* Sc3Fe4Ge2Si2 in Immm: DFT (PBE) max. atomic spin moment m_s 1.790 Bohr magnetons
* ScBi2FeO6 in R3, #146, -1% biaxial strain in the (0001) plane: DFT (r2SCAN) (remark: not the ground state) max. atomic spin moment m_s 3.851 Bohr magnetons
* siderite (iron carbonate) in R-3c, #167: DFT (r2SCAN) max. atomic spin moment m_s 3.677 Bohr magnetons; vs experiment: ordered moment = 5 μB (calcite type, for Fe, neutron diffraction)
* Li2Fe2F7 in Imm2, #44: DFT (r2SCAN) max. atomic spin moment m_s 4.160 Bohr magnetons
* AgCrSe2 (silver chromium diselenide) in R3m, #160, spins ferromagnetic: HSE03 max. atomic spin moment m_s 3.127 Bohr magnetons; vs experiment: AgCrSe2 (hexagonal delafossite-type, polar R3m): ordered moment = 2.53 μB (for Cr, 1.5 K, neutron powder diffraction)
* Cs2AgTiF6 in Fm-3m, on the lattice of Rb2AgTiF6: DFT (PBE) max. atomic spin moment m_s 0.712 Bohr magnetons
* MnHfO2Br2 in Pmm2, #25, +1.2% uniaxial strain along [010]: vdW-DF-C09 max. atomic spin moment m_s 4.483 Bohr magnetons
* Ni6WO12 in R-3, #148: PBE+U max. atomic spin moment m_s 1.510 Bohr magnetons
* MnSbSe2I in C2/m, #12, spins ferromagnetic: DFT (LDA) max. atomic spin moment m_s 4.406 Bohr magnetons
* cubic perovskite rubidium manganese fluoride, on the lattice of KMnF3: LDA+U max. atomic spin moment m_s 4.615 Bohr magnetons
* Sr2TiMnO6 in P4/mmm, +0.8% biaxial strain in the (001) plane: DFT (PBEsol) (remark: not the ground state) max. atomic spin moment m_s 2.585 Bohr magnetons, total energy per atom referenced to zero strain 1.571 meV/atom, average in-plane stress (tensile positive) 2.889 GPa
* Tl2Hf2MnF14 in C2/m, #12: DFT (r2SCAN) max. atomic spin moment m_s 4.640 Bohr magnetons
* Ba2Co3O5 in Immm: DFT (r2SCAN) max. atomic spin moment m_s 2.480 Bohr magnetons
* Bi6Fe2Ti3O18 in Cm, #8: PBE+U max. atomic spin moment m_s 4.320 Bohr magnetons
* Fe5ZnO8 in F-43m, #216, +2.4% uniaxial strain along [110]: DFT (PBE) max. atomic spin moment m_s 3.828 Bohr magnetons, total energy per atom referenced to zero strain 2.932 meV/atom, uniaxial stress (tension positive) 3.768 GPa
* Na2NiSbF7 in Imma, #74: PBE+U max. atomic spin moment m_s 1.830 Bohr magnetons